First-principles data

HSEsol gives GdTaO4 (P2/c) a computed maximum gap around the Fermi energy of 5.568 eV, a computed energy separation between the highest filled and lowest empty states of 5.568 eV and a maximum site-projected spin moment of 6.935 Bohr magnetons.

r2SCAN+D3(BJ) predicts that ordered In0.125Ga0.375Al0.5Se (P3m1, trigonal) has a computed maximum gap around the Fermi energy of 1.059 eV and a computed energy separation between the highest filled and lowest empty states of 1.059 eV.

In experiments on undoped ZnTe (F-43m), the band gap is 2.26 eV (298 K). r2SCAN+D3(BJ) predicts that a neutral tellurium vacancy in ZnTe (R-3m, rhombohedral) (28-atom supercell) has a computed maximum gap around the Fermi energy of 1.436 eV and a computed energy separation between the highest filled and lowest empty states of 1.436 eV.

HSE06 hybrid DFT gives Na substituting for Mg in MgSc2MnO6 (R-3) (1 in 4) a computed maximum gap around the Fermi energy of 3.492 eV, a computed energy separation between the highest filled and lowest empty states of 0.000 eV, a net spin magnetic moment per cell of 11 Bohr magnetons and a maximum site-projected spin moment of 2.954 Bohr magnetons.

HSE06+D3(BJ) gives a neutral magnesium-on-aluminum antisite in Mg2Al2Se3Te2 (P-3m1, trigonal) (63-atom supercell) a computed maximum gap around the Fermi energy of 2.651 eV and a computed energy separation between the highest filled and lowest empty states of 0.000 eV.

HISS gives a neutral interstitial fluorine atom in BaTi2AlO6 (Cm, monoclinic) (30-atom supercell) (remark: doubtful) a computed maximum gap around the Fermi energy of 2.677 eV.

DFT (PBEsol) predicts that S substituting for N in OsCd2C6N6 (P-31m) (1 in 18) has a computed maximum gap around the Fermi energy of 1.892 eV and a computed energy separation between the highest filled and lowest empty states of 0.236 eV.

Measurements on undoped GaN (2H, P63mc) find a band gap of 3.39 eV (300 K). HSE06 hybrid DFT gives arsenic substituting for gallium in wurtzite GaN (P63mc, hexagonal) (1 in every 18 substituted) a computed maximum gap around the Fermi energy of 2.026 eV and a computed energy separation between the highest filled and lowest empty states of 2.026 eV.

HISS predicts that indium substituting for magnesium in ordered Mg0.5Zn0.5S (P-4m2, tetragonal) (1 in every 8 substituted) has a computed maximum gap around the Fermi energy of 3.027 eV, a computed energy separation between the highest filled and lowest empty states of 0.547 eV, a net spin magnetic moment per cell of 1 Bohr magnetons and a maximum site-projected spin moment of 0.266 Bohr magnetons.

DD-r2SCANH predicts that carbon substituting for arsenic (site 1 of 2) in CaAsSe3 (P1, triclinic) (1 in every 6 substituted) (remark: doubtful) has a computed maximum gap around the Fermi energy of 0.962 eV and a computed energy separation between the highest filled and lowest empty states of 0.962 eV.

HSE06 hybrid DFT predicts that gold substituting for lead in SrPbHf2O6 (Amm2, orthorhombic) (1 in every 4 substituted) has a computed maximum gap around the Fermi energy of 2.062 eV, a computed energy separation between the highest filled and lowest empty states of 2.062 eV, a net spin magnetic moment per cell of 1 Bohr magnetons and a maximum site-projected spin moment of 0.548 Bohr magnetons.

HISS gives Ag2H2OFI (P21, monoclinic) (remark: doubtful: this method may have relaxed the cell to another structure than the given one) a computed maximum gap around the Fermi energy of 3.303 eV and a computed energy separation between the highest filled and lowest empty states of 3.303 eV.

TPSSh gives a neutral tellurium vacancy (next to 2 Sn and 3 Y) in YAgSnTe3 (P21/m, monoclinic) (24-atom supercell) a computed maximum gap around the Fermi energy of 0.856 eV and a computed energy separation between the highest filled and lowest empty states of 0.856 eV.

In experiments on undoped Cs2Ag2TiS4 (P42/mcm), the band gap is 2.44 eV (optical absorption). DD-PBE0 predicts that niobium substituting for titanium in Cs2Ag2TiS4 (P42/mcm, tetragonal) (1 in every 4 substituted) has a computed maximum gap around the Fermi energy of 1.540 eV, a computed energy separation between the highest filled and lowest empty states of 1.277 eV, a net spin magnetic moment per cell of 1 Bohr magnetons and a maximum site-projected spin moment of 0.618 Bohr magnetons.

sX-LDA gives K substituting for Cs in CsSnTe2S (P-1) (25% K) a computed maximum gap around the Fermi energy of 1.110 eV and a computed energy separation between the highest filled and lowest empty states of 1.110 eV.

HSE06 hybrid DFT predicts that a neutral nitrogen vacancy in CoCNO2H5Cl2 (C2/c, monoclinic) (48-atom supercell) (remark: doubtful) has a computed maximum gap around the Fermi energy of 1.839 eV.

PBE0+SOC gives a neutral Hf-on-Ti antisite in HfTiS2Se2 (C2/m) (36-atom cell) a computed maximum gap around the Fermi energy of 1.135 eV and a computed energy separation between the highest filled and lowest empty states of 1.135 eV.

TM predicts that LiHg2AlSe4 (I-4, tetragonal) has a computed maximum gap around the Fermi energy of 1.172 eV and a computed energy separation between the highest filled and lowest empty states of 1.172 eV.

As measured, undoped Cu2CdSnS4 (stannite, I-42m) has a band gap of 1.24 eV (300 K, direct, average or recommended value). r2SCAN+rVV10 gives zinc substituting for copper in stannite Cu2CdSnS4 (1 in every 8 substituted) a computed maximum gap around the Fermi energy of 0.524 eV and a computed energy separation between the highest filled and lowest empty states of 0.000 eV.

DFT (PBEsol) gives oxygen substituting for fluorine in SrCuF4 (I4/mcm, tetragonal) (1 in every 16 substituted) a computed maximum gap around the Fermi energy of 3.039 eV and a computed energy separation between the highest filled and lowest empty states of 0.262 eV.

DSH gives Ba3SrNb2O9 (P-3m1) a computed maximum gap around the Fermi energy of 5.731 eV and a computed energy separation between the highest filled and lowest empty states of 5.731 eV.

HSE06+D3(BJ) gives a neutral indium vacancy (site 2 of 5) in In5GaSe6 (P3m1, trigonal) (36-atom supercell) a computed maximum gap around the Fermi energy of 0.337 eV and a computed energy separation between the highest filled and lowest empty states of 0.000 eV.

HSE06 hybrid DFT predicts that ordered ZnS0.25Se0.25Te0.5 (R3m, rhombohedral) has a computed maximum gap around the Fermi energy of 1.341 eV and a computed energy separation between the highest filled and lowest empty states of 1.341 eV.

GW (G0W0 from r2SCAN) predicts that spinel Ni2GeO4 has a computed maximum gap around the Fermi energy of 3.538 eV and a computed energy separation between the highest filled and lowest empty states of 3.538 eV.

evGW0@r2SCAN predicts that titanium substituting for aluminum (site 2 of 3) in Al4CO4 (Cmc21, orthorhombic) (1 in every 24 substituted) has a computed maximum gap around the Fermi energy of 3.482 eV and a computed energy separation between the highest filled and lowest empty states of 2.093 eV.

DSH predicts that MgSe2 (Pnnm) has a computed maximum gap around the Fermi energy of 2.494 eV and a computed energy separation between the highest filled and lowest empty states of 2.494 eV.

Experimentally, undoped GeO2 (rutile, P42/mnm) has a band gap of 4.68 eV. CAM-B3LYP gives selenium substituting for germanium in cristobalite-type GeO2 (P41212, tetragonal) (1 in every 8 substituted) a computed maximum gap around the Fermi energy of 7.360 eV and a computed energy separation between the highest filled and lowest empty states of 7.360 eV.

In experiments on NiTa2O6 (P42/mnm), the ordered moment is 1.93 μB (for Ni, at 2 K, by neutron diffraction, on a powder). HISS gives NiTa2O6 (P42/mnm) a computed maximum gap around the Fermi energy of 5.165 eV, a computed energy separation between the highest filled and lowest empty states of 5.165 eV and a maximum site-projected spin moment of 1.781 Bohr magnetons.

DD-r2SCANH gives a neutral chlorine vacancy in RbBrCl2 (R-3m, rhombohedral) (48-atom supercell) a computed maximum gap around the Fermi energy of 4.055 eV, a computed energy separation between the highest filled and lowest empty states of 4.055 eV, a net spin magnetic moment per cell of 1 Bohr magnetons and a maximum site-projected spin moment of 0.447 Bohr magnetons.

HSE12s predicts that a neutral magnesium vacancy (next to 3 S and 1 Se) in Mg3Zn4S2Se5 (R3m, rhombohedral) (42-atom supercell) has a computed maximum gap around the Fermi energy of 2.525 eV, a computed energy separation between the highest filled and lowest empty states of 0.000 eV, a net spin magnetic moment per cell of 2 Bohr magnetons and a maximum site-projected spin moment of 0.502 Bohr magnetons.

HSE06 hybrid DFT predicts that ZnGaNO (Pca21, orthorhombic) has a computed maximum gap around the Fermi energy of 2.697 eV and a computed energy separation between the highest filled and lowest empty states of 2.697 eV.

HSE06 hybrid DFT gives ordered In0.2Ga0.8P0.8Sb0.2 (Imm2, orthorhombic) a computed maximum gap around the Fermi energy of 0.811 eV and a computed energy separation between the highest filled and lowest empty states of 0.811 eV.